Computed values

Compound & Symmetry & Case & experiment & Functional & Remark & Result \\
\hline
BeSiAs2 & Pmc21 & temperature: 300 & - & Boltzmann equation in r2SCAN & - & r2SCAN direction-averaged lattice thermal conductivity κ$_L$ at 300 K 110.5 W m-1 K-1; lowest directional κ$_L$ at 300 K (r2SCAN, phonon BTE) 94.96 W m-1 K-1; max/min LTC anisotropy at 300 K (DFT-r2SCAN + BTE) 1.45; mean ratio of phonon line width to phonon frequency at 300 K (DFT-BTE, r2SCAN) 0.25 %; coherence fraction κ$_C$/(κ$_P$ + κ$_C$) at 300 K from r2SCAN BTE calculations 0.03 % \\
SrPtO$_3$ & Cmcm, orthorhombic & temperature: 300 & - & Boltzmann equation in r2SCAN & - & r2SCAN direction-averaged lattice thermal conductivity κ$_L$ at 300 K 28.6 W m-1 K-1; lowest directional κ$_L$ at 300 K (r2SCAN, phonon BTE) 13.44 W m-1 K-1; max/min LTC anisotropy at 300 K (DFT-r2SCAN + BTE) 3.70; mean ratio of phonon line width to phonon frequency at 300 K (DFT-BTE, r2SCAN) 0.64 %; coherence fraction κ$_C$/(κ$_P$ + κ$_C$) at 300 K from r2SCAN BTE calculations 0.52 % \\
Fe2Ga3N5 & I-4m2 & temperature: 300 & - & Boltzmann equation in r2SCAN & without scattering by spins & r2SCAN direction-averaged lattice thermal conductivity κ$_L$ at 300 K 104.0 W m-1 K-1; lowest directional κ$_L$ at 300 K (r2SCAN, phonon BTE) 82.70 W m-1 K-1; max/min LTC anisotropy at 300 K (DFT-r2SCAN + BTE) 1.39 \\
chalcopyrite GaAlP$_2$ & - & temperature: 300 & - & Boltzmann equation in r2SCAN & - & r2SCAN direction-averaged lattice thermal conductivity κ$_L$ at 300 K 45.6 W m-1 K-1; lowest directional κ$_L$ at 300 K (r2SCAN, phonon BTE) 45.02 W m-1 K-1; max/min LTC anisotropy at 300 K (DFT-r2SCAN + BTE) 1.04; mean ratio of phonon line width to phonon frequency at 300 K (DFT-BTE, r2SCAN) 0.46 %; coherence fraction κ$_C$/(κ$_P$ + κ$_C$) at 300 K from r2SCAN BTE calculations 0.51 % \\
LiMgAlF$_6$ & P321, trigonal & temperature: 300 & - & Boltzmann equation in r2SCAN & - & r2SCAN direction-averaged lattice thermal conductivity κ$_L$ at 300 K 5.8 W m-1 K-1; lowest directional κ$_L$ at 300 K (r2SCAN, phonon BTE) 5.72 W m-1 K-1; max/min LTC anisotropy at 300 K (DFT-r2SCAN + BTE) 1.04; mean ratio of phonon line width to phonon frequency at 300 K (DFT-BTE, r2SCAN) 2.00 %; coherence fraction κ$_C$/(κ$_P$ + κ$_C$) at 300 K from r2SCAN BTE calculations 15.00 % \\
ZrRhAs & F$\bar{4}$3m, cubic & temperature: 300 & - & Boltzmann equation in r2SCAN & - & r2SCAN direction-averaged lattice thermal conductivity κ$_L$ at 300 K 23.2 W m-1 K-1; lowest directional κ$_L$ at 300 K (r2SCAN, phonon BTE) 23.16 W m-1 K-1; max/min LTC anisotropy at 300 K (DFT-r2SCAN + BTE) 1.00; mean ratio of phonon line width to phonon frequency at 300 K (DFT-BTE, r2SCAN) 0.31 %; coherence fraction κ$_C$/(κ$_P$ + κ$_C$) at 300 K from r2SCAN BTE calculations 0.37 % \\
Mg$_2$SbN$_3$ & Imm2, orthorhombic & temperature: 300 & - & Boltzmann equation in r2SCAN & - & r2SCAN direction-averaged lattice thermal conductivity κ$_L$ at 300 K 55.5 W m-1 K-1; lowest directional κ$_L$ at 300 K (r2SCAN, phonon BTE) 43.69 W m-1 K-1; max/min LTC anisotropy at 300 K (DFT-r2SCAN + BTE) 1.75; mean ratio of phonon line width to phonon frequency at 300 K (DFT-BTE, r2SCAN) 0.42 %; coherence fraction κ$_C$/(κ$_P$ + κ$_C$) at 300 K from r2SCAN BTE calculations 0.26 % \\
ZnPt$_2$O$_5$ & Pmn2$_1$, orthorhombic & temperature: 300 & - & Boltzmann equation in r2SCAN & - & r2SCAN direction-averaged lattice thermal conductivity κ$_L$ at 300 K 27.8 W m-1 K-1; lowest directional κ$_L$ at 300 K (r2SCAN, phonon BTE) 11.71 W m-1 K-1; max/min LTC anisotropy at 300 K (DFT-r2SCAN + BTE) 4.54; mean ratio of phonon line width to phonon frequency at 300 K (DFT-BTE, r2SCAN) 0.66 %; coherence fraction κ$_C$/(κ$_P$ + κ$_C$) at 300 K from r2SCAN BTE calculations 0.66 % \\
ScNb$_3$O$_6$ & P6$_3$22, hexagonal & temperature: 300 & - & Boltzmann equation in r2SCAN & - & r2SCAN direction-averaged lattice thermal conductivity κ$_L$ at 300 K 26.1 W m-1 K-1; lowest directional κ$_L$ at 300 K (r2SCAN, phonon BTE) 11.65 W m-1 K-1; max/min LTC anisotropy at 300 K (DFT-r2SCAN + BTE) 2.86; mean ratio of phonon line width to phonon frequency at 300 K (DFT-BTE, r2SCAN) 0.65 %; coherence fraction κ$_C$/(κ$_P$ + κ$_C$) at 300 K from r2SCAN BTE calculations 1.56 % \\
AlBO3 & P6322 & temperature: 300 & - & Boltzmann equation in r2SCAN & - & r2SCAN direction-averaged lattice thermal conductivity κ$_L$ at 300 K 30.1 W m-1 K-1; lowest directional κ$_L$ at 300 K (r2SCAN, phonon BTE) 29.65 W m-1 K-1; max/min LTC anisotropy at 300 K (DFT-r2SCAN + BTE) 1.05; mean ratio of phonon line width to phonon frequency at 300 K (DFT-BTE, r2SCAN) 0.70 %; coherence fraction κ$_C$/(κ$_P$ + κ$_C$) at 300 K from r2SCAN BTE calculations 1.00 % \\
Nb$_2$VMoSe$_6$ & P6$_3$22, hexagonal & temperature: 300 & - & Boltzmann equation in r2SCAN & without scattering by spins & r2SCAN direction-averaged lattice thermal conductivity κ$_L$ at 300 K 9.6 W m-1 K-1; lowest directional κ$_L$ at 300 K (r2SCAN, phonon BTE) 3.97 W m-1 K-1; max/min LTC anisotropy at 300 K (DFT-r2SCAN + BTE) 3.13 \\
Ba$_4$Ca$_2$LaAgHf$_8$O$_{24}$ & Pm, monoclinic & temperature: 300 & - & Boltzmann equation in r2SCAN & - & r2SCAN direction-averaged lattice thermal conductivity κ$_L$ at 300 K 1.52 W m-1 K-1; lowest directional κ$_L$ at 300 K (r2SCAN, phonon BTE) 1.34 W m-1 K-1; max/min LTC anisotropy at 300 K (DFT-r2SCAN + BTE) 1.22; mean phonon Γ/ω (r2SCAN, 300 K) 5.3 %; coherence fraction κ$_C$/(κ$_P$ + κ$_C$) at 300 K from r2SCAN BTE calculations 51.37 % \\
ScOF & Pca2$_1$, orthorhombic & temperature: 300 & - & Boltzmann equation in r2SCAN & - & r2SCAN direction-averaged lattice thermal conductivity κ$_L$ at 300 K 4.7 W m-1 K-1; lowest directional κ$_L$ at 300 K (r2SCAN, phonon BTE) 3.14 W m-1 K-1; max/min LTC anisotropy at 300 K (DFT-r2SCAN + BTE) 1.76; mean ratio of phonon line width to phonon frequency at 300 K (DFT-BTE, r2SCAN) 2.95 %; coherence fraction κ$_C$/(κ$_P$ + κ$_C$) at 300 K from r2SCAN BTE calculations 14.20 % \\
Y$_5$Ni$_4$AuSnSb$_4$ & I$\bar{4}$, tetragonal & temperature: 300 & - & Boltzmann equation in r2SCAN & - & r2SCAN direction-averaged lattice thermal conductivity κ$_L$ at 300 K 3.08 W m-1 K-1; lowest directional κ$_L$ at 300 K (r2SCAN, phonon BTE) 2.88 W m-1 K-1; max/min LTC anisotropy at 300 K (DFT-r2SCAN + BTE) 1.21; mean phonon Γ/ω (r2SCAN, 300 K) 1.0 %; coherence fraction κ$_C$/(κ$_P$ + κ$_C$) at 300 K from r2SCAN BTE calculations 6.00 % \\
LiAl$_3$P$_2$S$_2$ & P$\bar{4}$m2, tetragonal & temperature: 300 & - & Boltzmann equation in r2SCAN & - & r2SCAN direction-averaged lattice thermal conductivity κ$_L$ at 300 K 40.1 W m-1 K-1; lowest directional κ$_L$ at 300 K (r2SCAN, phonon BTE) 16.82 W m-1 K-1; max/min LTC anisotropy at 300 K (DFT-r2SCAN + BTE) 3.08; mean ratio of phonon line width to phonon frequency at 300 K (DFT-BTE, r2SCAN) 0.56 %; coherence fraction κ$_C$/(κ$_P$ + κ$_C$) at 300 K from r2SCAN BTE calculations 0.28 % \\
Ac$_2$O$_3$ & P$\bar{3}$m1, trigonal & temperature: 300 & - & Boltzmann equation in r2SCAN & - & r2SCAN direction-averaged lattice thermal conductivity κ$_L$ at 300 K 3.8 W m-1 K-1; lowest directional κ$_L$ at 300 K (r2SCAN, phonon BTE) 3.55 W m-1 K-1; max/min LTC anisotropy at 300 K (DFT-r2SCAN + BTE) 1.11; mean ratio of phonon line width to phonon frequency at 300 K (DFT-BTE, r2SCAN) 3.40 %; coherence fraction κ$_C$/(κ$_P$ + κ$_C$) at 300 K from r2SCAN BTE calculations 5.00 % \\
Cs$_4$BiSb$_3$ & P2$_1$, monoclinic & temperature: 300 & - & Boltzmann equation in r2SCAN & - & r2SCAN direction-averaged lattice thermal conductivity κ$_L$ at 300 K 0.23 W m-1 K-1; lowest directional κ$_L$ at 300 K (r2SCAN, phonon BTE) 0.18 W m-1 K-1; max/min LTC anisotropy at 300 K (DFT-r2SCAN + BTE) 1.82; mean ratio of phonon line width to phonon frequency at 300 K (DFT-BTE, r2SCAN) 4.70 %; coherence fraction κ$_C$/(κ$_P$ + κ$_C$) at 300 K from r2SCAN BTE calculations 28.85 % \\
YZrCoNiSb$_2$ & R3m, rhombohedral & temperature: 300 & - & Boltzmann equation in r2SCAN & - & r2SCAN direction-averaged lattice thermal conductivity κ$_L$ at 300 K 10.7 W m-1 K-1; lowest directional κ$_L$ at 300 K (r2SCAN, phonon BTE) 9.47 W m-1 K-1; max/min LTC anisotropy at 300 K (DFT-r2SCAN + BTE) 1.20; mean ratio of phonon line width to phonon frequency at 300 K (DFT-BTE, r2SCAN) 0.56 %; coherence fraction κ$_C$/(κ$_P$ + κ$_C$) at 300 K from r2SCAN BTE calculations 1.34 % \\
LuCl & P-6m2 & temperature: 300 & - & Boltzmann equation in r2SCAN & without scattering by electrons; metallic, and in good metals electrons carry most of the heat; the lattice part leaves out scattering by electrons, so may be too high & r2SCAN direction-averaged lattice thermal conductivity κ$_L$ at 300 K 3.3 W m-1 K-1; lowest directional κ$_L$ at 300 K (r2SCAN, phonon BTE) 1.75 W m-1 K-1; max/min LTC anisotropy at 300 K (DFT-r2SCAN + BTE) 2.30 \\
ZnGa2GeP4 & I-4 & temperature: 300 & - & Boltzmann equation in r2SCAN & - & r2SCAN direction-averaged lattice thermal conductivity κ$_L$ at 300 K 60.1 W m-1 K-1; lowest directional κ$_L$ at 300 K (r2SCAN, phonon BTE) 56.14 W m-1 K-1; max/min LTC anisotropy at 300 K (DFT-r2SCAN + BTE) 1.11; mean ratio of phonon line width to phonon frequency at 300 K (DFT-BTE, r2SCAN) 0.59 %; coherence fraction κ$_C$/(κ$_P$ + κ$_C$) at 300 K from r2SCAN BTE calculations 0.25 % \\
Cs2KSc(BO3)2 & P21 & temperature: 300 & - & Boltzmann equation in r2SCAN & - & r2SCAN direction-averaged lattice thermal conductivity κ$_L$ at 300 K 0.74 W m-1 K-1; lowest directional κ$_L$ at 300 K (r2SCAN, phonon BTE) 0.63 W m-1 K-1; max/min LTC anisotropy at 300 K (DFT-r2SCAN + BTE) 1.26; mean ratio of phonon line width to phonon frequency at 300 K (DFT-BTE, r2SCAN) 5.12 %; coherence fraction κ$_C$/(κ$_P$ + κ$_C$) at 300 K from r2SCAN BTE calculations 32.11 % \\
BeGeN$_2$ & P$\bar{4}$m2, tetragonal & temperature: 300 & - & Boltzmann equation in r2SCAN & - & r2SCAN direction-averaged lattice thermal conductivity κ$_L$ at 300 K 116.1 W m-1 K-1; lowest directional κ$_L$ at 300 K (r2SCAN, phonon BTE) 67.27 W m-1 K-1; max/min LTC anisotropy at 300 K (DFT-r2SCAN + BTE) 2.09; mean ratio of phonon line width to phonon frequency at 300 K (DFT-BTE, r2SCAN) 0.22 %; coherence fraction κ$_C$/(κ$_P$ + κ$_C$) at 300 K from r2SCAN BTE calculations 0.06 % \\
Lu$_2$S$_3$ & R$\bar{3}$c, rhombohedral & temperature: 300 & - & Boltzmann equation in r2SCAN & - & r2SCAN direction-averaged lattice thermal conductivity κ$_L$ at 300 K 6.6 W m-1 K-1; lowest directional κ$_L$ at 300 K (r2SCAN, phonon BTE) 6.02 W m-1 K-1; max/min LTC anisotropy at 300 K (DFT-r2SCAN + BTE) 1.27; mean ratio of phonon line width to phonon frequency at 300 K (DFT-BTE, r2SCAN) 1.70 %; coherence fraction κ$_C$/(κ$_P$ + κ$_C$) at 300 K from r2SCAN BTE calculations 2.01 % \\
chalcopyrite MgGeP$_2$ & - & temperature: 300 & - & Boltzmann equation in r2SCAN & - & r2SCAN direction-averaged lattice thermal conductivity κ$_L$ at 300 K 23.6 W m-1 K-1; lowest directional κ$_L$ at 300 K (r2SCAN, phonon BTE) 22.54 W m-1 K-1; max/min LTC anisotropy at 300 K (DFT-r2SCAN + BTE) 1.14; mean ratio of phonon line width to phonon frequency at 300 K (DFT-BTE, r2SCAN) 0.68 %; coherence fraction κ$_C$/(κ$_P$ + κ$_C$) at 300 K from r2SCAN BTE calculations 0.93 % \\
orthorhombic MgGeN$_2$ & Pna2$_1$, orthorhombic & temperature: 300 & - & Boltzmann equation in r2SCAN & - & r2SCAN direction-averaged lattice thermal conductivity κ$_L$ at 300 K 65.4 W m-1 K-1; lowest directional κ$_L$ at 300 K (r2SCAN, phonon BTE) 62.60 W m-1 K-1; max/min LTC anisotropy at 300 K (DFT-r2SCAN + BTE) 1.08; mean ratio of phonon line width to phonon frequency at 300 K (DFT-BTE, r2SCAN) 0.41 %; coherence fraction κ$_C$/(κ$_P$ + κ$_C$) at 300 K from r2SCAN BTE calculations 0.40 % \\
famatinite-type InGa$_3$N$_4$ & - & temperature: 300 & In0.25Ga0.75N (alloy, P63mc): thermal conductivity 2.8 W/(m K) (film, 608 nm, 295 K, time-domain thermoreflectance) & Boltzmann equation in r2SCAN & - & r2SCAN direction-averaged lattice thermal conductivity κ$_L$ at 300 K 84.1 W m-1 K-1; lowest directional κ$_L$ at 300 K (r2SCAN, phonon BTE) 81.84 W m-1 K-1; max/min LTC anisotropy at 300 K (DFT-r2SCAN + BTE) 1.04; mean ratio of phonon line width to phonon frequency at 300 K (DFT-BTE, r2SCAN) 0.23 %; coherence fraction κ$_C$/(κ$_P$ + κ$_C$) at 300 K from r2SCAN BTE calculations 0.17 % \\
ZrGe$_2$O$_6$ & P$\bar{3}$1m, trigonal & temperature: 300 & - & Boltzmann equation in r2SCAN & - & r2SCAN direction-averaged lattice thermal conductivity κ$_L$ at 300 K 17.2 W m-1 K-1; lowest directional κ$_L$ at 300 K (r2SCAN, phonon BTE) 15.94 W m-1 K-1; max/min LTC anisotropy at 300 K (DFT-r2SCAN + BTE) 1.12; mean ratio of phonon line width to phonon frequency at 300 K (DFT-BTE, r2SCAN) 1.20 %; coherence fraction κ$_C$/(κ$_P$ + κ$_C$) at 300 K from r2SCAN BTE calculations 2.56 % \\
YB$_3$O$_6$ & R3, rhombohedral & temperature: 300 & - & Boltzmann equation in r2SCAN & - & r2SCAN direction-averaged lattice thermal conductivity κ$_L$ at 300 K 8.3 W m-1 K-1; lowest directional κ$_L$ at 300 K (r2SCAN, phonon BTE) 8.12 W m-1 K-1; max/min LTC anisotropy at 300 K (DFT-r2SCAN + BTE) 1.07; mean ratio of phonon line width to phonon frequency at 300 K (DFT-BTE, r2SCAN) 1.40 %; coherence fraction κ$_C$/(κ$_P$ + κ$_C$) at 300 K from r2SCAN BTE calculations 3.00 % \\
K$_2$SiS$_4$ & P$\bar{1}$, triclinic & temperature: 300 & - & Boltzmann equation in r2SCAN & - & r2SCAN direction-averaged lattice thermal conductivity κ$_L$ at 300 K 0.49 W m-1 K-1; lowest directional κ$_L$ at 300 K (r2SCAN, phonon BTE) 0.39 W m-1 K-1; max/min LTC anisotropy at 300 K (DFT-r2SCAN + BTE) 1.52; mean ratio of phonon line width to phonon frequency at 300 K (DFT-BTE, r2SCAN) 7.03 %; coherence fraction κ$_C$/(κ$_P$ + κ$_C$) at 300 K from r2SCAN BTE calculations 34.35 % \\
K6NaGeVO8 & P21 & temperature: 300 & - & Boltzmann equation in r2SCAN & - & r2SCAN direction-averaged lattice thermal conductivity κ$_L$ at 300 K 0.69 W m-1 K-1; lowest directional κ$_L$ at 300 K (r2SCAN, phonon BTE) 0.62 W m-1 K-1; max/min LTC anisotropy at 300 K (DFT-r2SCAN + BTE) 1.26; mean ratio of phonon line width to phonon frequency at 300 K (DFT-BTE, r2SCAN) 6.79 %; coherence fraction κ$_C$/(κ$_P$ + κ$_C$) at 300 K from r2SCAN BTE calculations 59.51 % \\
Be$_4$SeO$_7$ & P6$_3$mc, hexagonal & temperature: 300 & - & Boltzmann equation in r2SCAN & - & r2SCAN direction-averaged lattice thermal conductivity κ$_L$ at 300 K 49.2 W m-1 K-1; lowest directional κ$_L$ at 300 K (r2SCAN, phonon BTE) 43.85 W m-1 K-1; max/min LTC anisotropy at 300 K (DFT-r2SCAN + BTE) 1.18; mean ratio of phonon line width to phonon frequency at 300 K (DFT-BTE, r2SCAN) 0.43 %; coherence fraction κ$_C$/(κ$_P$ + κ$_C$) at 300 K from r2SCAN BTE calculations 0.80 % \\
h-MgO & - & temperature: 300 & MgO (Fm-3m): thermal conductivity 40 W/(m K) (298 K) & Boltzmann equation in r2SCAN & - & r2SCAN direction-averaged lattice thermal conductivity κ$_L$ at 300 K 81.9 W m-1 K-1; lowest directional κ$_L$ at 300 K (r2SCAN, phonon BTE) 58.34 W m-1 K-1; max/min LTC anisotropy at 300 K (DFT-r2SCAN + BTE) 2.21; mean ratio of phonon line width to phonon frequency at 300 K (DFT-BTE, r2SCAN) 0.70 %; coherence fraction κ$_C$/(κ$_P$ + κ$_C$) at 300 K from r2SCAN BTE calculations 0.35 % \\